First-principles data

Calculations on InBN2 (space group P-4m2) (-1% isotropic strain within the (001) plane) with DFT (r2SCAN) yield a strain energy of 2.470 meV atom⁻¹ and an average in-plane normal stress (+ tensile, − compressive) of -3.831 GPa. Calculations on TaO (space group Pm-3m) with SCAN yield a V/N of 12.3 A^3/atom. Measurements on TaO (Fm-3m) find a volume of 10.50 Å³/atom (diffraction).